| compound | symmetry | method | remark | result | expt. |
|---|---|---|---|---|---|
| Sr2SnO4 (strontium orthostannate) | Pbam, #55 | HSE06 | - | theoretical least direct gap 4.26 eV; density 5.76 g/cm³; energy above competing phases 32 meV/atom | Sr2SnO4 (Cmce): optical gap = 4.6 eV (roughly, at an unstated temperature, by optical absorption) |
| cesium palladium telluride Cs2PdTe2 | Immm, #71 | r2SCAN+rVV10 | - | theoretical least direct gap 1.52 eV | - |
| cesium copper aluminum chloride Cs2CuAlCl6 | C2/c, #15 | HSE06 | - | theoretical least direct gap 4.82 eV; theoretical band gap with spin-orbit coupling 4.74 eV; density 2.62 g/cm³; energy above competing phases 24 meV/atom | - |
| Sr4Ga6O12(O2) | R3, #146 | HSE06 | - | theoretical least direct gap 4.08 eV; theoretical band gap with spin-orbit coupling 4.06 eV; density 4.07 g/cm³; energy above competing phases 31 meV/atom | - |
| ordered Ta0.5Nb0.5S2 | Pm, #6 | HSE06 | - | theoretical least direct gap 0.65 eV | - |
| potassium aluminum hydride K2AlH5 | P4/mmm, #123 | HSEsol | - | theoretical least direct gap 3.60 eV; density 1.52 g/cm³; energy above competing phases -26 meV/atom | - |
| cesium gold iodide Cs4AuI3 | Im-3m, #229 | HSE06 | - | theoretical least direct gap 3.69 eV | - |
| MgInO(BO3) warwickite | - | HSE06 | - | theoretical least direct gap 4.50 eV | - |
| Ag2BeSiS4 | Pc, #7 | HSE06 | - | theoretical least direct gap 3.62 eV | - |
| Pa2O3(OH)4·5H2O | C2, #5 | HSE06 | - | theoretical least direct gap 5.28 eV | - |
| NaLiMgSiTe4 | I-4, #82 | HSE06 | - | theoretical least direct gap 2.61 eV; theoretical band gap with spin-orbit coupling 2.09 eV | - |
| LiMnO4 (lithium permanganate) | C2/m, #12 | HSE06 | - | theoretical least direct gap 2.81 eV | - |
| CaPbMgWO6 | Pc | HSE06 | - | theoretical least direct gap 3.76 eV | - |
| AgCuSe (copper silver selenide) | C2/m, #12 | HSE06 | - | theoretical least direct gap 1.08 eV; theoretical band gap with spin-orbit coupling 1.08 eV | - |
| KHf4Ta2Sb3S18 | C2/m, #12 | r2SCAN | - | theoretical least direct gap 1.30 eV | - |
| Ba3MgTiWO9 | P63mc, #186 | HSE06 | - | theoretical least direct gap 4.34 eV | - |
| K3TeF | Pm-3m, #221 | HSE06 | - | theoretical least direct gap 3.48 eV | - |
| cubic perovskite sodium tantalum oxide | - | HSE06 | - | theoretical least direct gap 4.55 eV; theoretical band gap with spin-orbit coupling 3.63 eV | NaTaO3 (orthorhombic, Pnma): band gap = 4.1 eV (direct); NaTaO3 (perovskite, Pnma): band gap = 4.0 eV (approximate) |
| TlFe(CO3)(SeO3) | R3 | r2SCAN+U+rVV10 | - | theoretical least direct gap 2.09 eV | - |
| sodium strontium tin selenide NaSr3SnSe3 | I-43m, #217 | HSE06 | - | theoretical least direct gap 2.15 eV; theoretical band gap with spin-orbit coupling 1.97 eV | - |
| intermetallic ZrPdSn | F-43m, #216 | HSE06 | - | theoretical least direct gap 1.45 eV; theoretical band gap with spin-orbit coupling 0.63 eV | - |
| tin molybdenum oxide SnMo3O8 | P3m1, #156 | HSE06 | - | theoretical least direct gap 2.44 eV; density 6.63 g/cm³ | - |
| lutetium indium oxide LuIn3O6 | R-3, #148 | HSE06 | - | theoretical least direct gap 3.41 eV; theoretical band gap with spin-orbit coupling 3.39 eV | - |
| Sr4LaSbTe2Se2 | R3m | r2SCAN+rVV10 | - | theoretical least direct gap 1.36 eV | - |
| ordered GaSe0.25S0.75 | P63/mmc, #194 | HSE06 | - | theoretical least direct gap 2.79 eV; theoretical band gap with spin-orbit coupling 2.76 eV; density 3.73 g/cm³; energy above competing phases 4 meV/atom | - |
| Na12Ce7O19(O2) | P1 | HSE06 | - | theoretical least direct gap 3.64 eV; theoretical band gap with spin-orbit coupling 3.54 eV | - |
| CsYAl2Sb2Te2 | P-3m1, #164 | HSE06 | - | theoretical least direct gap 1.59 eV; theoretical band gap with spin-orbit coupling 0.98 eV | - |
| silver chromium fluoride Ag3CrF6 | R-3c, #167 | PBE0 | - | theoretical least direct gap 4.05 eV; density 5.31 g/cm³ | - |
| SiS2 | I-42d | HSE06 | - | theoretical least direct gap 4.01 eV | - |
| SnAs2O7 | P21, #4 | r2SCAN | - | theoretical least direct gap 3.47 eV | - |
| Ba2ErNbO6 (barium erbium niobate) | I4/m, #87 | HSE06 | 4f levels left out | theoretical least direct gap 4.56 eV; theoretical band gap with spin-orbit coupling 4.52 eV | - |
| LiZnGe3N5 | P21 | HSE06 | - | theoretical least direct gap 3.41 eV; theoretical band gap with spin-orbit coupling 3.36 eV | - |